Simulation summary

formula & space group & system & theory & remark & result & experimental value \\
\hline
Rb4ZrTiSb4 & I222 & - & PET-OMat-S (machine-learned potential) & - & energy of formation -0.46 eV/atom & - \\
Sn$_{3}$W$_{2}$S$_{3}$Se$_{7}$ & P3m1 & - & HSE06 & doubtful: it includes the strain energy of another functional's geometry & energy of formation -0.26 eV/atom & - \\
Cr$_{3}$Sn intermetallic & Pm$\bar{3}$n & - & r²SCAN & - & Poisson's ratio (Hill average) 0.300; longitudinal speed of sound in a polycrystal 6.397 km/s; transverse speed of sound in a polycrystal 3.421 km/s; elastic Debye temperature 478.3 K & - \\
titanium vanadium oxide TiVO$_{4}$ & I4$_{1}$md & - & HSE06 & - & largest spin moment on one atom 0.985 μB & - \\
Fe$_{3}$Pt intermetallic & Immm & - & PBEsol & - & density of states within about 0.2 eV of the Fermi level 0.787 states/eV per atom; mean Fermi velocity 3.361 10⁵ m/s; spin polarisation near the Fermi level -50.61 %; largest spin moment on one atom 2.683 μB; orbital moment of the most magnetic element 0.052 μB & Fe3Pt (Cu3Au type, Pm-3m): ordered moment 2.7 μB (for Fe, 4.2 K, atomically ordered) \\
copper iron aluminum oxide Cu$_{2}$FeAlO$_{4}$ & P$\bar{3}$m1 & - & PBEsol+SOC & - & density of states within about 0.2 eV of the Fermi level 0.454 states/eV per atom; largest spin moment on one atom 1.017 μB; largest orbital moment on one atom, in size 0.139 μB & - \\
CdK$_{2}$SiTe$_{4}$ & I$\bar{4}$2m & +1% biaxial strain in the (110) plane & PBEsol & - & volume 32.3 Å³/atom & - \\
Mg$_{2}$Pb$_{2}$SSe$_{3}$ & P4mm & at 4.5 GPa & GLLB-SC & - & hole mass (harmonic mean over directions) 0.303 m_e & - \\
Zn$_{5}$HgS$_{4}$Te$_{2}$ & R3 & - & Stillinger-Weber (force field) & - & bulk modulus 85 GPa & - \\
Ta$_{5}$W$_{4}$ intermetallic & I4/mmm & - & OFR2 & doubtful: it includes the strain energy of another functional's geometry & energy of formation -0.08 eV/atom & - \\
NbPt2 & Immm & - & vdW-DF2 & - & density of states within about 0.2 eV of the Fermi level 0.676 states/eV per atom; mean Fermi velocity 5.316 10⁵ m/s; shear modulus (Hill average) 77.60 GPa; Young's modulus (Hill average) 204.9 GPa; Poisson's ratio (Hill average) 0.321; longitudinal speed of sound in a polycrystal 4.385 km/s & - \\
calcium ruthenium copper silicide CaRuCuSi$_{2}$ & I$\bar{4}$m2 & -0.5% biaxial strain in the (001) plane & r²SCAN & - & density of states within about 0.2 eV of the Fermi level 0.520 states/eV per atom; energy relative to the unstrained cell 0.572 meV/atom; mean in-plane stress, positive in tension -0.857 GPa & - \\
potassium ruthenium oxide KRuO$_{3}$ & P2$_{1}$/c & - & optPBE-vdW & doubtful: it includes the strain energy of another functional's geometry & energy of formation -1.39 eV/atom & - \\
tantalum silicide TaSi$_{2}$ & C2/m & -3% uniaxial strain along [001] & PET-OMAD-S (machine-learned potential) & - & volume 15.6 Å³/atom & unstrained TaSi2 (P6422): volume 14.47 Å³/atom (diffraction) \\
Ta$_{2}$MoPd$_{9}$ intermetallic & P4/mmm & - & SevenNet-l3i5 (machine-learned potential) & - & elastic constant C44 58.83 GPa; Poisson's ratio (Hill average) 0.370; longitudinal speed of sound in a polycrystal 4.529 km/s; transverse speed of sound in a polycrystal 2.056 km/s; elastic Debye temperature 276.2 K & - \\
Ti$_{6}$Ge$_{2}$Pt & P$\bar{6}$2m & - & SCAN & - & density of states within about 0.2 eV of the Fermi level 0.917 states/eV per atom & - \\